compound & symmetry & system & method & remark & result & experiment \\
\hline
Ti$_{2}$Nb$_{6}$C$_{4}$AsP$_{3}$ & Cm, no. 8 & - & r2SCAN & - & mean density of states in a window of roughly ±0.4 eV centred on E$_{F}$ 0.288 states/eV per atom & - \\
CoNiCu$_{4}$Al$_{4}$ & Cm, no. 8 & 3 GPa & LDA & - & atomic volume 12 A^3/atom & - \\
Sc4AsTe3 & Cmmm & - & r2SCAN & - & ΔH$_{f}$ -1.4 eV per atom & - \\
KCa$_{2}$BiO$_{5}$ & Immm, no. 71 & - & HSE06 & - & ΔH$_{f}$ -1.9 eV per atom & - \\
Pd8Te & I4/mmm & - & HSE06 & - & mean density of states in a window of roughly ±0.2 eV centred on E$_{F}$ 0.614 states/eV per atom & - \\
Pb$_{3}$GeS$_{3}$Se & R3m, no. 160 & constrained to the Pb$_{3}$SnS$_{3}$Se lattice & HSE06 & - & computed E$_{g}$ (direct) 1.037 eV & - \\
wurtzite MgS & P63mc & started as wurtzite & r2SCAN & - & static k value 6 & MgS (rock salt, Fm-3m): static permittivity = 11 \\
TaHf$_{2}$S$_{4}$Se$_{2}$ & P3m1, no. 156 & - & RPA@r2SCAN & doubtful: it includes the strain energy of another functional's geometry & ΔH$_{f}$ -1.4 eV per atom & - \\
LuNbSe$_{4}$ & C2/c, no. 15 & ε$_{biax}$ = +1% in the (001) plane & PET-OMat-S (machine-learned potential) & - & energy relative to the unstrained structure 0.982 meV atom⁻¹; average in-plane normal stress (+ tensile, − compressive) 0.631 GPa & - \\
C$_{8}$H$_{7}$BrO$_{2}$ & P-1, no. 2 & +2% biaxial (001) strain at constant perpendicular cell length & HSE06+D3(BJ) & doubtful & harmonic mean of the directional hole effective masses 3.898 m_e & - \\
CaZn & P4/mmm, no. 123 & - & optB88-vdW & - & ΔH$_{f}$ -0.3 eV per atom & - \\
Au$_{8}$In$_{3}$Sn & R3m, no. 160 & - & LDA & - & mean density of states in a window of roughly ±0.4 eV centred on E$_{F}$ 0.411 states/eV per atom & - \\
Ta$_{2}$Co$_{9}$Ni & P4/mmm, no. 123 & - & r2SCAN & - & atomic volume 12 A^3/atom & - \\
Al$_{3}$Mo$_{2}$Cu & P4/mmm, no. 123 & - & LDA & - & mean density of states in a window of roughly ±0.2 eV centred on E$_{F}$ 0.544 states/eV per atom & - \\
Ca$_{3}$SnF$_{2}$ & Cmcm, no. 63 & 2 GPa & SG4 & doubtful & harmonic mean of the directional hole effective masses 1.713 m_e & - \\
wurtzite InN & P63mc & +0.75% biaxial strain in the (0001) plane & PBEsol & without LO-TO splitting & maximum zone-center phonon frequency (no LO-TO splitting) 553 cm⁻¹ & InN (F-43m): highest zone-centre phonon = 457 cm⁻¹ (film, Raman scattering) \\
SnBi$_{4}$S$_{7}$ & Cm, no. 8 & -4.5% uniaxial strain parallel to [100] & HSE06 & - & computed E$_{g}$ (direct) 0.839 eV; energy relative to the unstrained structure 6.406 meV atom⁻¹; uniaxial stress σ (positive in tension) -1.552 GPa & - \\
Mg$_{2}$TaO$_{3}$ & C2/m, no. 12 & - & r2SCAN & doubtful: a missing or small moment may come from starting with too little spin, or none & mean density of states in a window of roughly ±0.4 eV centred on E$_{F}$ 0.293 states/eV per atom & - \\
Ir$_{2}$Co$_{2}$PdAl$_{5}$ & C2/m, no. 12 & - & optB88-vdW & - & mean density of states in a window of roughly ±0.2 eV centred on E$_{F}$ 0.483 states/eV per atom; spin polarisation in the vicinity of the Fermi level -0.31 %; largest on-site spin moment 0.393 μB & - \\
Si2SO3 & C2 & C2 order with 38% unlike pairs & SCAN & doubtful: it includes the strain energy of another functional's geometry & ΔH$_{f}$ -2.5 eV per atom & - \\
HfN & P-62m & -3% biaxial strain in the (0001) plane & r2SCAN & - & atomic volume 12 A^3/atom & unstrained HfN (Fm-3m): volume = 11.53 Å³/atom (diffraction) \\
Ba$_{4}$CaTe$_{5}$ & R-3m, no. 166 & - & TM & - & harmonic mean of the directional hole effective masses 0.496 m_e & - \\
ZrTi$_{2}$N$_{3}$ & I4/mmm, no. 139 & -1.5% uniaxial strain parallel to [110] & PBEsol+DMFT & - & computed E$_{gap}$ 0.0 eV & - \\
Mg$_{2}$Y$_{2}$Pt$_{3}$ & R-3m, no. 166 & - & PET-OMat-S (machine-learned potential) & - & elastic stiffness constant C$_{44}$ 25.27 GPa; polycrystalline Poisson's ratio ν (Hill average) 0.368; speed of sound (longitudinal, polycrystalline) 3.615 km/s; speed of sound (shear waves, polycrystal) 1.651 km/s; Debye temperature (elastic) 200.4 K & - \\